Calculated properties

[PBEsol] Sn4Ge3Si3 (Cm), Bi substituting for Ge (site 1 of 3), 1 in 9: lattice constant a = 7.356 Å, lattice constant b = 4.253 Å, lattice constant c = 17.43 Å, mean distance from the doped site to its 4 nearest neighbours = 2.824 Å, change in volume per atom = 2.328 %
[HSE06] stannite Cu2ZnGeS4 (I-42m), point defect Nb_Ge, 1 in 5: lattice constant a = 5.341 Å, lattice constant c = 10.70 Å, mean distance from the doped site to its 4 nearest neighbours = 2.345 Å, change in volume per atom = 0.928 %
[r²SCAN] Ca2Pd7GaP3 (I-4m2): lattice constant a = 4.085 Å, lattice constant c = 26.12 Å
[r²SCAN] B1 PbTe, point defect Ru_Pb, 1 in 16: lattice constant a = 6.494 Å, mean distance from the doped site to its 6 nearest neighbours = 2.789 Å, change in volume per atom = -1.971 %
[r²SCAN] VMo6 (R-3m): lattice constant a = 4.421 Å, lattice constant c = 18.95 Å
[r²SCAN] Sr2IrAuIn4 (Pm): lattice constant a = 4.506 Å, lattice constant b = 7.953 Å, lattice constant c = 6.020 Å, density = 8.494 g/cm³, mean distance to the nearest neighbour = 2.876 Å, mean distance from Sr to its 13 nearest neighbours = 3.483 Å
[PBEsol] CeTeCl (P4/nmm): lattice constant a = 4.406 Å, lattice constant c = 8.136 Å, density = 6.374 g/cm³, mean distance to the nearest neighbour = 3.039 Å, shortest distance between two atoms = 2.945 Å
[r²SCAN] CsKS2 (Imm2): lattice constant a = 4.942 Å, lattice constant b = 7.262 Å, lattice constant c = 8.666 Å, density = 2.522 g/cm³, mean distance to the nearest neighbour = 2.711 Å, mean distance from K to its 6 nearest neighbours = 3.363 Å
[r²SCAN] Cu3NiTe4 (P-43m): lattice constant a = 5.765 Å, density = 6.586 g/cm³, mean distance to the nearest neighbour = 2.528 Å, mean distance from Te to its 4 nearest neighbours = 2.534 Å
[r2SCAN+D3(BJ)] Bi3Te2S (P-3m1), point defect Se_Te (6-fold site), 25% Se: lattice constant a = 4.282 Å, mean distance from the doped site to its 6 nearest neighbours = 3.091 Å, change in volume per atom = -2.342 %
[r2SCAN+D3(BJ)] ZrTi2SnS8 (P2/m), point defect Nb_Sn, 1 in 4: lattice constant a = 6.125 Å, lattice constant b = 3.546 Å, lattice constant c = 11.57 Å, mean distance from the doped site to its 6 nearest neighbours = 2.461 Å, change in volume per atom = -0.847 %
[r²SCAN] FePt2Ni (P4/mmm), point defect Cd_Ni, 1 in 8: lattice constant a = 3.884 Å, lattice constant c = 3.658 Å, mean distance from the doped site to its 12 nearest neighbours = 2.768 Å, change in volume per atom = 1.928 %
[r²SCAN] In2GaAlNP3 (Cm): lattice constant a = 6.679 Å, lattice constant b = 3.858 Å, lattice constant c = 12.83 Å, density = 4.418 g/cm³, mean distance to the nearest neighbour = 2.261 Å, mean distance from Ga to its nearest neighbour = 1.949 Å
[r²SCAN] MgScSe2 (R3m), point defect S_Se (site 1 of 2), 1 in 14: lattice constant a = 3.765 Å, lattice constant c = 19.94 Å, mean distance from the doped site to its 6 nearest neighbours = 2.666 Å, change in volume per atom = -0.921 %
[r²SCAN] V3Ga2N (P4_132), point defect C_N, 1 in 4: lattice constant a = 6.569 Å, mean distance from the doped site to its 6 nearest neighbours = 2.069 Å, change in volume per atom = 0.526 %
[r²SCAN] Ti3Pt2NiSi3 (Imm2): lattice constant a = 4.070 Å, lattice constant b = 12.21 Å, lattice constant c = 5.789 Å
[PBEsol] WFe2Al (P4/mmm): lattice constant a = 2.850 Å, lattice constant c = 5.954 Å
[PBEsol] fergusonite LaNbO4 (C2/c): lattice constant a = 7.252 Å, lattice constant b = 11.42 Å, lattice constant c = 5.153 Å; vs measured: a = 7.358, b = 11.538, c = 5.213 Å (single crystal, single-crystal X-ray diffraction, on the paper's own axes)
[r2SCAN+D3(BJ)] NiSe (R-3m), Cu substituting for Ni, 1 in 14: lattice constant a = 3.674 Å, lattice constant c = 18.15 Å, mean distance from the doped site to its 7 nearest neighbours = 2.465 Å, change in volume per atom = 0.494 %
[r²SCAN] Pb5SnS3Se3 (P3m1), point defect N_S (site 1 of 3), 1 in 9: lattice constant a = 4.278 Å, lattice constant c = 20.91 Å, mean distance from the doped site to its 6 nearest neighbours = 2.820 Å, change in volume per atom = -0.330 %
[r²SCAN] Cs2ZnP2Se6 (P-1): lattice constant a = 7.809 Å, lattice constant b = 7.844 Å, lattice constant c = 12.78 Å
[r²SCAN] Ti2VO5 (C2/c): lattice constant a = 10.11 Å, lattice constant b = 5.041 Å, lattice constant c = 7.099 Å
[r²SCAN] In2NP (Pmm2): lattice constant a = 3.839 Å, lattice constant b = 11.81 Å, lattice constant c = 5.313 Å
[r²SCAN] CaAu2AgZn2 (P-3m1), point defect Hg_Zn, 1 in 12: lattice constant a = 4.494 Å, lattice constant c = 6.623 Å, mean distance from the doped site to its 7 nearest neighbours = 2.953 Å, change in volume per atom = 0.926 %
[r²SCAN] Ti4AlSiC2 (P-6m2), point defect Ta_Ti (site 1 of 2), 1 in 16: lattice constant a = 3.055 Å, lattice constant c = 13.24 Å, mean distance from the doped site to its 3 nearest neighbours = 2.156 Å, change in volume per atom = 0.192 %
[HSE06] Ba2WO5 (Pnma): lattice constant a = 7.444 Å, lattice constant b = 5.728 Å, lattice constant c = 11.51 Å; vs measured: a = 7.383, b = 5.714, c = 11.47 Å (single crystal, single-crystal X-ray diffraction, on the paper's own axes)
[r²SCAN] Ag3Te (I4/mmm): lattice constant a = 4.334 Å, lattice constant c = 17.73 Å, density = 8.996 g/cm³, mean distance to the nearest neighbour = 2.899 Å, shortest distance between two atoms = 2.855 Å
[r²SCAN] RhSn2 (Fm-3m): lattice constant a = 6.346 Å
[HSE06] cubic double perovskite Sr2AlTaO6, point defect Au_Ta, 1 in 4: lattice constant a = 7.768 Å, mean distance from the doped site to its 6 nearest neighbours = 1.970 Å, change in volume per atom = -0.415 %
[r²SCAN] Cu2InMnSe4 (I-42m), Ti substituting for Mn, 1 in 4: lattice constant a = 5.739 Å, lattice constant c = 11.39 Å, mean distance from the doped site to its 4 nearest neighbours = 2.440 Å, change in volume per atom = 0.288 %
[HSE06] InAl4P2As3 (Cm): lattice constant a = 13.29 Å, lattice constant b = 4.019 Å, lattice constant c = 9.826 Å, density = 3.696 g/cm³, mean distance to the nearest neighbour = 2.413 Å, β of the conventional cell = 119.3 °
[r²SCAN] MgSc2MoO6 (R3), point defect Sb_Mg, 1 in 4: lattice constant a = 5.313 Å, lattice constant c = 14.18 Å, mean distance from the doped site to its 6 nearest neighbours = 2.192 Å, change in volume per atom = 2.383 %